Y2AgSi in Amm2 | PBEsol | phonon-limited resistivity at 300 K: 56.9 μΩ cm
Al2CMo2 in P6_3/mmc, hexagonal | r2SCAN | phonon-limited resistivity at 300 K: 27.2 μΩ cm
PtAuSn4 in P4/mmm | PBEsol | phonon-limited resistivity at 300 K: 20.8 μΩ cm
Al3ZnZr2 in R-3m, rhombohedral | r2SCAN | phonon-limited resistivity at 300 K: 21.5 μΩ cm
Al4V2Y in I4/mmm, tetragonal, at the lattice parameters of YNb2Al4 | r2SCAN | phonon-limited resistivity at 300 K: 38.0 μΩ cm
AlNbRh2 in P4/mmm, tetragonal, at the lattice parameters of MoRh2Al | r2SCAN | phonon-limited resistivity at 300 K: 9.4 μΩ cm
Cu3Rh in I4/mmm, tetragonal | r2SCAN | phonon-limited resistivity at 300 K: 26.7 μΩ cm
PdNiSn4 in P4/mmm, on the lattice of PdAuSn4 | PBEsol | phonon-limited resistivity at 300 K: 18.5 μΩ cm
Ru4Sc3V in P4/mmm, tetragonal | r2SCAN | phonon-limited resistivity at 300 K: 6.9 μΩ cm
LaCuZn2 in R3m | PBEsol | phonon-limited resistivity at 300 K: 34.8 μΩ cm
Ba2SrZn2 in P-3m1 | PBEsol | phonon-limited resistivity at 300 K: 121.7 μΩ cm
AlMgY in P-62m, hexagonal | r2SCAN | phonon-limited resistivity at 300 K: 67.9 μΩ cm
Al3GeSr2 in Pmm2, orthorhombic | r2SCAN | phonon-limited resistivity at 300 K: 43.5 μΩ cm
MgLa2Al7 in P-4m2 | r2SCAN | phonon-limited resistivity at 300 K: 38.6 μΩ cm
C2TiZr in R-3m, rhombohedral | r2SCAN | phonon-limited resistivity at 300 K: 16.5 μΩ cm
Au2GaSnSr in I-4m2, tetragonal | r2SCAN | phonon-limited resistivity at 300 K: 23.2 μΩ cm
CuHfSn in P6_3mc, hexagonal, at the lattice parameters of CuTiSn | PBEsol | phonon-limited resistivity at 300 K: 30.8 μΩ cm
Ti3O in Cmmm | r2SCAN | phonon-limited resistivity at 300 K: 24.2 μΩ cm
AgAlCu2 in I4/mmm, tetragonal | r2SCAN | phonon-limited resistivity at 300 K: 5.0 μΩ cm
SiTaTi in I4/mmm, tetragonal, at the lattice parameters of ZrTiSi | PBEsol | phonon-limited resistivity at 300 K: 31.4 μΩ cm
Ir2MoSi2 in P-3m1, trigonal | PBEsol | phonon-limited resistivity at 300 K: 28.7 μΩ cm
BRh6Sc2 in Fm-3m, cubic | r2SCAN | phonon-limited resistivity at 300 K: 11.8 μΩ cm
MgTi2Zr3 in P4/mmm, tetragonal | r2SCAN | phonon-limited resistivity at 300 K: 70.1 μΩ cm
Zr2Cu2GeSiSb2 in P-4m2, on the lattice of Zr2Cu2GeSiAs2 | r2SCAN | phonon-limited resistivity at 300 K: 20.1 μΩ cm
N2NbTi in Pmm2, orthorhombic | r2SCAN | phonon-limited resistivity at 300 K: 36.2 μΩ cm
ScTi2N in Cmmm | PBEsol | phonon-limited resistivity at 300 K: 25.8 μΩ cm
AuBa2Si in R3m, rhombohedral | r2SCAN | phonon-limited resistivity at 300 K: 52.8 μΩ cm
body-centered cubic W | PBEsol | phonon-limited resistivity at 300 K: 5.1 μΩ cm; vs experiment: resistivity = 5.28 μΩ cm (polycrystal, 293 K, handbook value)
O4TaW in P-42_1m, tetragonal | PBEsol | phonon-limited resistivity at 300 K: 80.5 μΩ cm
LaCu2Pt3 in Cmmm | PBEsol | phonon-limited resistivity at 300 K: 17.2 μΩ cm
GaPd5Zr in P4/mmm, tetragonal | PBEsol | phonon-limited resistivity at 300 K: 6.4 μΩ cm
Ba3Ca in Fm-3m, cubic | r2SCAN (remark: doubtful) | phonon-limited resistivity at 300 K: 112.1 μΩ cm